Calculated properties

When PdPtFe₂ (Cmmm, orthorhombic) is calculated with DFT-PBEsol, the cell parameter a is 5.351 Å, the unit cell dimension b is 7.422 Å and the c lattice constant is 2.674 Å. When a freestanding sheet of BiSbSeTe₂ (P2/m, monoclinic) (1 layer) is calculated with PBE+D3(BJ), the formation energy per atom is -0.16 eV/atom. When a (001) slab of rock-salt HfC (Fm3̄m, cubic) (14.0 Å film) is calculated with PBE+SOC, the electron work function is 4.01 eV. When HfC (Fm-3m) is measured, the work function is 4.63 eV. When AlGa₂In₂P₅ (R3m, rhombohedral) is calculated with SevenNet-l3i5 (machine-learned potential), the minimum optical phonon frequency ω_min at the Γ point (imaginary modes negative) is 45.09 cm⁻¹. We ran DFT (r2SCAN) on the point defect As_{P}⁰ (site 1 of 2) in Ga₃P₂As (P3m1, trigonal) (24-atom cell) and found that its calculated largest gap near EF is 1.621 eV and its calculated electronic gap between occupied and empty levels is 1.621 eV. We ran revPBE on a (0001) slab of NbC (P6₃/mmc, hexagonal) (4.4 Å film) and found that its electronic DOS in a window of about ±0.2 eV centered on the Fermi energy is 0.483 states/eV per atom. When a (112̄0) slab of WP (P6̄m2, hexagonal) (9.6 Å film) is calculated with DFT-PBEsol, the γ_surf is 2.65 J/m². When Ti₂ZrN₃ (C2/m, monoclinic) is calculated with PET-OMat-S (machine-learned potential) (remark: without LO-TO splitting), the highest phonon wavenumber at q = 0 (without LO–TO splitting) is 619 cm⁻¹. We ran DFT-PBEsol on the point defect O_{N} (next to 2 Hf and 4 Zr) in ordered Hf₀.₇₅Zr₀.₂₅N (P4/mmm, tetragonal) (1 in 16) and found that its substitution energy is -1.18 eV. When Sn₂CGe (R3m, rhombohedral) is calculated with DFT (r2SCAN) (remark: doubtful: it includes the strain energy of another functional's geometry), the formation energy per atom is 0.65 eV/atom. When ordered NiSi₀.₅Ge₀.₅ (Pmc2₁, orthorhombic) is calculated with DFT-PBEsol, the atomic volume is 12.5 Å^3/atom. When the point defect I_{S} in WS₂ (P6₃/mmc, hexagonal) (1 in 16) is calculated with r2SCAN+D3(BJ) (remark: doubtful: it includes the strain energy of another functional's geometry), the substitution energy is 2.71 eV. We ran Stillinger-Weber (force field) on ordered Cd₀.₅Zn₀.₅Se (R3m, rhombohedral) and found that its atomic volume is 25.1 Å^3/atom. We ran DFT-PBEsol on a (112̄0) slab of CdHgSTe (R3m, rhombohedral) (8.7 Å film) and found that its calculated band gap is 1.12 eV. When a freestanding sheet of GeBiSbTe₄ (Pm, monoclinic) (2 layers) is calculated with DFT-PBE (remark: doubtful), the electron work function is 4.97 eV. We ran PBE+D3 on AlZn (R3̄m, rhombohedral) and found that its electronic DOS in a window of about ±0.2 eV centered on the Fermi energy is 0.313 states/eV per atom and its average vF is 14.46 10⁵ m/s. We ran HSE06@PBE on a (100) slab of LiAgS (Cmcm, orthorhombic) (6.8 Å film) and found that its calculated band gap is 3.03 eV. We ran PET-OMat-S (machine-learned potential) on Ga substituting for Sn (site 1 of 2) in Sn2WMoS8 (Pmm2) (1 in 4) (remark: doubtful: it includes the strain energy of another functional's geometry) and found that its substitution energy is -0.47 eV. We ran DFT-PBEsol on the point defect Sn_{Ge}⁰ in ordered Si₀.₅Ge₀.₂₅Sn₀.₂₅ (P3m1, trigonal) (36-atom cell, from the pure elements) and found that its ΔEf is 0.10 eV. When a (111) slab of L12 Zn₃Ti (Pm3̄m, cubic) (4.5 Å film) is calculated with DFT-PBEsol, the γ_surf is 1.45 J/m². When the point defect Vac_{Ti}⁰ in RuVTiC (P3̄m1, trigonal) (32-atom cell) is calculated with DFT (LDA), the electronic DOS in a window of about ±0.4 eV centered on the Fermi energy is 0.710 states/eV per atom. We ran DFT (LDA) on the (11-20) surface of alpha-MnTe (P63/mmc) (4.2 Å film) (remark: not the ground state) and found that its electronic DOS in a window of about ±0.4 eV centered on the Fermi energy is 0.902 states/eV per atom, its spin polarization near EF is 6.07 % and its highest spin moment of any atom is 3.853 Bohr magnetons. When a (112̄0) slab of wurtzite MgSe (P6₃mc, hexagonal) (8.4 Å film) is calculated with PET-OMAD-S (machine-learned potential), the γ_surf is 0.44 J/m². We ran mBJ on the point defect Sb_{Ge} in PbLi₂GeS₄ (I4̄2m, tetragonal) (1 in 4) and found that its total spin magnetic moment of the cell is 1 Bohr magnetons and its highest spin moment of any atom is 0.153 Bohr magnetons. When ZnCd₃S₃Se (Ima2, orthorhombic) is calculated with DFT-PBEsol, the cell parameter a is 8.146 Å, the unit cell dimension b is 8.181 Å and the c lattice constant is 11.53 Å. When the point defect Sb_{Cd} in Zn₃CdSO₃ (Pm, monoclinic) (under +1.5% of biaxial strain in the (001) plane (on the ordered crystal's own axes), 1 in 4) is calculated with r2SCAN+D4 (remark: doubtful: it includes the strain energy of another functional's geometry), the substitution energy is 1.68 eV. We ran DFT-PBE on ordered TiSi₀.₅Ge₀.₅ (Pmmm, orthorhombic) and found that its cell parameter a is 3.673 Å, its unit cell dimension b is 3.789 Å and its c lattice constant is 4.440 Å. We ran DFT (LDA) on ilmenite-type SnMgO₃ and found that its calculated minimum direct band gap is 2.933 eV. We ran r2SCAN+D4 on a (010) slab of AlGaIn₂P₄ (Cm, monoclinic) (10.0 Å film) and found that its calculated minimum direct band gap is 1.730 eV. We ran DFT-PBEsol on a (112̄0) slab of NiPtFeMn (R3m, rhombohedral) (8.0 Å film) (remark: not the ground state) and found that its average nearest-neighbour interatomic distance is 2.447 Å, its vertical distance between the film's topmost and bottommost nuclei is 7.008 Å and its minimum atomic pair distance r_min is 2.325 Å. We ran DFT-PBEsol on the point defect Zn_{Si} (site 1 of 4) in IrTi₃Si₄ (Pm, monoclinic) (1 in 16) and found that its substitution energy is 0.77 eV. We ran DFT-PBE on SnHfO₄ (Cmmm, orthorhombic) and found that its cell parameter a is 6.853 Å, its unit cell dimension b is 6.909 Å and its c lattice constant is 3.230 Å.